First-principles data

compound & space group & case & functional & remark & result & experiment \\
\hline
FePt$_3$ & P4/mmm, No. 123 & uniaxial strain ε = +0.8% along [001] & SevenNet-0 (machine-learned potential) & - & energy relative to the unstrained cell 0.290 meV/atom; uniaxial stress, positive in tension 0.819 GPa & - \\
zirconium(IV) silicate (ZrSiO$_4$) & P321, No. 150 & same cell size and shape as GeSiO$_4$ & revTPSS & - & hole mass (harmonic mean over directions) 4.083 m_e & - \\
Na$_4$H$_3$F & Pm$\bar{3}$m, No. 221 & - & PBEsol & - & mean electron effective mass 0.46 electron masses & - \\
ZnSnGe$_2$O$_7$ & C2, No. 5 & - & MACE-MPA-0 (machine-learned potential) & without LO-TO splitting & highest zone-center phonon frequency 889 cm⁻¹ & - \\
MgZnAl4O8 & F-43m & - & PBEsol & - & mean electron effective mass 0.36 electron masses & - \\
CuZn5O6 & P3m1 & - & PBEsol & - & volume 11.7 Å³ per atom & - \\
HfWNbN$_3$ & Imm2, No. 44 & - & PBEsol & - & formation energy -1.09 eV per atom & - \\
WAl2 & Cmmm & on the lattice of TiAl2 & PBE & - & density of states within about 0.2 eV of the Fermi level 0.739 states/eV per atom & - \\
RhCo & R$\bar{3}$m, No. 166 & - & PBEsol & - & volume 12.2 Å³ per atom & - \\
InAlPAs & P3m1, No. 156 & +1% (0001) biaxial strain, out-of-plane dimension fixed & PBEsol & - & energy relative to the unstrained cell 2.438 meV/atom; mean in-plane stress, positive in tension 1.614 GPa & - \\
tantalum(III) nitride (TaN) & P$\bar{6}$2m, No. 189 & - & vdW-DF-cx & - & volume 11.3 Å³ per atom & volume = 11.34 Å³/atom (diffraction) \\
TiMoN$_2$ & Pmm2, No. 25 & ε$_{biax}$ = +2% in the (100) plane & PBEsol & - & energy relative to the unstrained cell 17.14 meV/atom; mean in-plane stress, positive in tension 14.05 GPa & - \\
AuBe5-type ZrNi$_5$ & F$\bar{4}$3m, No. 216 & - & PBE & - & lattice constant a 6.704 Å; density 8.482 g/cm³; mean distance to the nearest neighbour 2.494 Å; shortest distance from Ni to its first shell of neighbours 2.351 Å; longest distance from Ni to its first shell of neighbours 2.903 Å & a = 6.71 Å (powder X-ray diffraction) \\
BiPd & Pm$\bar{3}$m, No. 221 & - & SCAN & doubtful: it includes the strain energy of another functional's geometry & energy relative to the Cmc21 structure 98.12 meV/atom & - \\
MnFeGe$_4$ & I422, No. 97 & - & PBEsol & - & density of states within about 0.2 eV of the Fermi level 0.536 states/eV per atom; spin polarisation near the Fermi level -22.32 %; largest spin moment on one atom 1.346 μB & - \\
MgHgSeTe & Pmm2, No. 25 & - & PET-MAD-S 1.6 (machine-learned potential) & - & shear modulus (Hill average) 10.95 GPa; Young's modulus (Hill average) 30.21 GPa; Poisson's ratio (Hill average) 0.380; longitudinal speed of sound in a polycrystal 3.136 km/s; transverse speed of sound in a polycrystal 1.381 km/s; elastic Debye temperature 147.4 K & - \\
Zn2SeTe & P3m1 & +1% uniaxial strain along [0001] & HSE06@PBE & - & computed smallest direct gap 1.188 eV & unstrained ZnSe0.5Te0.5 (alloy, F-43m): band gap = 2.3 eV \\
elemental sulfur (S) & P3$_1$21, No. 152 & - & LDA & - & computed smallest direct gap 1.847 eV & - \\
cuprite-type argentous oxide & - & uniaxial strain ε = +1.6% along [110] & PBE & - & density 6.915 g/cm³; mean distance to the nearest neighbour 2.083 Å; shortest distance from O to its first shell of neighbours 2.081 Å; longest distance from O to its first shell of neighbours 2.085 Å; mean transverse strain -0.798 % & unstrained Ag2O (cubic, Pn-3m): density = 7.2 g/cm³ (298 K) \\
rhombohedral Fe4NiMgO8 & R3m & +1.12% shear strain between [11-20] and [0001] & PBE & doubtful & net magnetic moment 0.84 μB per atom & Fe4NiMgO8 (alloy, Fd-3m): saturation moment per atom = 0.2132 μB (nanostructure, 5 K, SQUID saturation magnetization) \\
TiWO4 & Cmmm & -1.2% biaxial strain in the (001) plane & r2SCAN & - & density of states within about 0.2 eV of the Fermi level 0.613 states/eV per atom & - \\
Mg2HfZrO6 & P4/mmm & - & HSE06@PBE & - & computed smallest direct gap 2.644 eV & - \\
Ba$_6$Ti$_5$MnO$_{18}$ & P3m1, No. 156 & - & r2SCAN & - & largest spin moment on one atom 2.870 μB & - \\
L12 LaPb$_3$ & - & ε$_{biax}$ = +2% in the (001) plane & r2SCAN & - & density 10.28 g/cm³; mean distance to the nearest neighbour 3.490 Å; shortest distance from La to its first shell of neighbours 3.490 Å; longest distance from La to its first shell of neighbours 3.569 Å; strain normal to the (001) plane -2.591 % & - \\